First-principles data

HSE run on Ni5GaP (P4/mmm), on the lattice of Pd5GaP finished: C33 = 65.97 GPa, C44 = 28.33 GPa, Poisson's ratio (Voigt–Reuss–Hill average) = 0.107, polycrystalline longitudinal elastic wave velocity vl = 3.420 km s⁻¹, polycrystalline transverse sound velocity = 2.269 km s⁻¹, elastic-constant Debye temperature TD = 301.7 K
MS2 run on corundum-type Mg4Ta2O9, under biaxial strain of +3% in the (11-20) plane finished: electron effective mass m* = 1.45 m₀
LDA run on B11 TiAg (P4/nmm), -1.6% uniaxial strain along [110] (remark: doubtful) finished: near-Fermi-level density of states (DOS, window half-width ≈ 0.2 eV) = 0.544 states/eV per atom, average electron speed at the Fermi level = 3.180 10⁵ m/s
HSE run on Hg1 Te3 Zn2 (P1, triclinic), uniaxial strain ε = -2.4% along [001] finished: V/N = 28 Å³/atom
r²SCAN run on ZrTaV2O6 (R3) finished: formation energy = -2.8 eV/atom
WC run on Cu1 Hf1 Zr1 (P4/mmm, tetragonal) (remark: doubtful: it includes the strain energy of another functional's geometry) finished: formation energy = -0.1 eV/atom
r²SCAN run on Cu3 Zr5 (P4/mmm, tetragonal), under biaxial strain of +1% in the (001) plane finished: reflectivity R(λ = 589 nm) = 56.17 %, refractive index at a wavelength of 589 nm = 3.097, k (589 nm) = 3.388, refractive index at a wavelength of 193 nm = 1.175, k (193 nm) = 1.992
TM run on Ge2 Mn1 (P4/mmm, tetragonal), opposite spins on successive (100) layers finished: near-Fermi-level density of states (DOS, window half-width ≈ 0.4 eV) = 0.598 states/eV per atom, largest local magnetic moment (spin contribution) = 0.836 μB
rSCAN run on zinc telluride (ZnTe) (P6422, hexagonal) finished: calculated Eg = 0.9 eV [observed: ZnTe (phase not stated): band gap = 2.26 eV (300 K, direct; zincblende and wurtzite not distinguished)]
SevenNet-0 (machine-learned potential) run on Cu2 Ni5 V1 (I4/mmm, tetragonal) finished: formation energy = -0.1 eV/atom
r²SCAN run on Ru1 Si2 (P4/mmm, tetragonal) finished: formation energy = -0.4 eV/atom [observed: Ru1 Si2 (phase not stated): formation enthalpy = -16 kcal/mol (298 K)]
v2-sregTM run on S1 Se1 V1 (Pm, monoclinic), opposite spins on successive (010) layers finished: total magnetic moment per atom = 0.0 μB per atom
DD-r²SCANH run on octachloronaphthalene (C10Cl8) (P21/c, monoclinic) finished: calculated minimum direct band gap = 4.177 eV
HSE06+D3 run on C7H9N (Fdd2, orthorhombic), P = 1.5 GPa finished: V/N = 8 Å³/atom [observed: C7H9N (Fdd2) at ambient pressure: volume = 9.48 Å³/atom (120 K, diffraction)]
LDA (VWN) run on L12 PtCu3, uniaxial strain ε = -3% along [110] (remark: doubtful) finished: average electron speed at the Fermi level = 5.190 10⁵ m/s
r²SCAN run on Al3 As2 N1 (P3m1, trigonal), with the lattice vectors of Ga3NAs2 finished: average distance from each atom to its closest neighbor = 2.191 Å, average distance from the Al site to its first coordination shell = 2.287 Å
SevenNet-l3i5 (machine-learned potential) run on IrGe4 (P3121), +2% uniaxial strain along [11-20] finished: V/N = 18 Å³/atom
LDA run on S1 Se7 Sn3 Zr1 (P3m1, trigonal) finished: calculated minimum direct band gap = 0.704 eV
PET-OMat-S (machine-learned potential) run on Hg1 Mg2 S4 Zn1 (Cm, monoclinic), under biaxial strain of -3% in the (010) plane finished: V/N = 22 Å³/atom
r²SCAN run on In2Ga2ZnCuO8 (Pm), +1% uniaxial strain along [010] finished: total magnetic moment per atom = 0.1 μB per atom
SevenNet-0 (machine-learned potential) run on Hf2 Ni3 Y2 (R-3m, rhombohedral) finished: C44 = 27.03 GPa, Poisson's ratio (Voigt–Reuss–Hill average) = 0.391, polycrystalline longitudinal elastic wave velocity vl = 3.508 km s⁻¹, polycrystalline transverse sound velocity = 1.487 km s⁻¹, elastic-constant Debye temperature TD = 183.5 K
r²SCANh run on H1 Li2 P1 S4 (P1, triclinic), uniaxial strain ε = -1% along [100] finished: calculated minimum direct band gap = 3.677 eV
r²SCAN run on Cd2 Pb1 S1 Se2 (Cm, monoclinic) finished: electron effective mass m* = 0.72 m₀
GGA-PBEsol run on As2 Cs1 Mg4 P1 (P4/mmm, tetragonal) finished: calculated Eg = 1.2 eV
GGA-PBEsol run on Ag2 Ca1 La1 Pb2 (P-3m1, trigonal), with the lattice vectors of CaLaCu2Pb2 finished: near-Fermi-level density of states (DOS, window half-width ≈ 0.2 eV) = 0.407 states/eV per atom
LDA run on Hg1 Li1 Te2 Tl1 (I-4m2, tetragonal) finished: hole effective mass mh* harmonically averaged over directions = 0.251 m₀, G_VRH = 9.02 GPa, VRH-averaged elastic modulus E = 24.87 GPa, C11 = 57.45 GPa, C12 = 16.72 GPa
GGA-PBEsol run on C2 Hf1 Si1 V3 (Cmcm, orthorhombic) finished: formation energy = -0.6 eV/atom
mBEEF run on Cu1 Mg1 Se4 Zn2 (I-42m, tetragonal) (remark: doubtful: it includes the strain energy of another functional's geometry) finished: formation energy = -0.7 eV/atom
SevenNet-0 (machine-learned potential) run on Ag1 Cu1 In3 Ni3 (Pmm2, orthorhombic) (remark: doubtful: it relaxed to a cell whose proportions differ from the given one's by over 8%; without LO-TO splitting) finished: ω_max(Γ) = 225 cm^-1
GGA-PBEsol run on Ge1 Hf1 O8 Si2 (P3, trigonal), under biaxial strain of +0.8% in the (0001) plane finished: calculated Eg = 4.5 eV
PET-OMat-S (machine-learned potential) run on Fe1 Mn2 Pd9 (P-3m1, trigonal) finished: formation energy = -0.2 eV/atom
v2-sregTM run on Co4 Hf5 Mo1 (P4/mmm, tetragonal), +1.5% shear deformation between [100] and [001] finished: total magnetic moment per atom = 0.3 μB per atom